Calculated properties

- Cr2Ti2O7 (P-1): r2SCAN+U shear modulus 98 GPa, Young's modulus 254 GPa
- monoclinic Ba2SrC4N2 (P21/c), temperature: 300: Boltzmann equation in PET-MAD, on a structure that the potential relaxed and DFT didn't share of the lattice thermal conductivity that is tunnelling between modes at 300 K by the Boltzmann equation in a learned potential 14.07 %, share of the heat-carrying phonons' scattering that is by four-phonon collisions at 300 K by the Boltzmann equation in a learned potential 19.0 %, free path beyond which half of the heat is carried at 300 K by the Boltzmann equation in a learned potential 14.6 nm, lattice thermal conductivity along a at 300 K by the Boltzmann equation in a learned potential 1.61 W/(m K), lattice thermal conductivity along b at 300 K by the Boltzmann equation in a learned potential 1.43 W/(m K), lattice thermal conductivity along c at 300 K by the Boltzmann equation in a learned potential 1.80 W/(m K)
- ilmenite-type NiTiO3: hybrid DFT (HSE06) highest vibration at Γ, without the longitudinal shift, in HSE06 723 cm⁻¹, strength of the strongest infrared line in HSE06 1987 km/mol per formula unit, strength per volume of all the infrared lines in HSE06 116.66 km/mol per Å³, share of the strongest infrared line in the strength of all, in HSE06 34 % [measured: highest zone-centre phonon 705 cm⁻¹ (powder, Raman spectroscopy)]
- LaThGe2MoN7 (Cmm2): r2SCAN with the gap of HSE06, with independent particles film's extinction coefficient k at 532 nm 0.00, film's refractive index n at 532 nm 2.73
- monoclinic Fe2AlSi3 (P21/c): DFT (r2SCAN) energy of formation -0.19 eV per atom
- AsOCl (P212121), (101) surface: r2SCAN+D4 surface energy 0.13 J/m²
- monoclinic NbTe3I (C2/c), temperature: 600, bands: hse06, doping: 19: Boltzmann transport with scattering in proportion to the density of states (r2SCAN's bands fitted to HSE06's, with spin-orbit coupling) Seebeck coefficient with 10¹⁹ electrons per cm³ at 600 K, with scattering in proportion to the density of states -418 μV/K, Seebeck coefficient with 10¹⁹ holes per cm³ at 600 K, with scattering in proportion to the density of states 397 μV/K
- monoclinic Ag2PdPtS4 (C2/m): hybrid DFT (HSE06) net moment 0.00 μB per atom
- tetragonal FeAlGe (I4mm): r2SCAN, for the best-conducting or the mean polarisation (remark: above a zero of ε1 at 0.72 eV that is too damped to count) energy of the lowest plasmon for the best-conducting or the mean polarisation 19.49 eV
- rhombohedral CaSc3O2N2 (R-3m): DFT (r2SCAN) bulk modulus 178 GPa
- tetragonal ZnSb2 (I4122): r2SCAN+rVV10 net moment 0.00 μB per atom
- Sc4MgB4ON2 (R-3m): DFT (r2SCAN) energy of formation -1.60 eV per atom
- tetragonal Cu2HgTiS4(001) (P-42m): DFT (r2SCAN) (remark: may be polar) surface energy 0.54 J/m²
- triclinic LiGeTe2(100) (P-1): DFT (r2SCAN) ionization potential 4.68 eV
- hexagonal HgIn2Se2 (P-6m2): hybrid DFT (HSE06) theoretical band gap 1.40 eV
- rhombohedral Cu7Be6(10-11) (R-3m): DFT (r2SCAN) surface energy 2.07 J/m²